Calculated properties

[rev-vdW-DF2] WMo3Se5Te3 (#156): mean atomic volume = 22.2 Å3/atom
[MS2] gallium(III) antimonide-I: Poisson's ratio (Hill) = 0.249, Vickers hardness HV from an empirical formula = 4.988 GPa, polycrystalline P-wave velocity = 4.212 km/s, transverse sound velocity vt of the polycrystalline aggregate = 2.435 km/s, θD from the mean sound velocity = 263.3 K [measured: Poisson's ratio 0.248 (isotropic average of measured elastic constants), Knoop hardness 4.48 GPa (sphalerite, varies by 0.27 GPa with indenter orientation), longitudinal speed of sound 4.3 km/s, transverse speed of sound 2.52 km/s, Debye temperature 265 K]
[rev-vdW-DF2] W3ReS5Se3 (#156): mean atomic volume = 18.8 Å3/atom
[SCAN] Hf3GeO8 (#10) (remark: doubtful: it includes the strain energy of another functional's geometry): E_f = -3.32 eV/atom
[PBE+U] europium iridium germanide (EuIr6Ge4) (#187): a = 7.246 Å, c lattice constant = 3.941 Å
[PET-OMat-S (machine-learned potential)] Mo3C2P (R32): lowest Γ-point phonon frequency excluding acoustic modes (imaginary reported as negative) = 157.5 cm^-1
[rVV10] 3R-MoSSe (#160): theoretical minimum direct energy gap = 1.678 eV
[PET-OMAD-S+D3(BJ) (machine-learned potential)] ordered Mg0.375Zn0.625O (#6), -2% uniaxial strain along [001]: energy difference ΔE with respect to the unstrained lattice = 1.494 meV atom⁻¹, longitudinal stress in uniaxial tension (+) or compression (−) = -1.987 GPa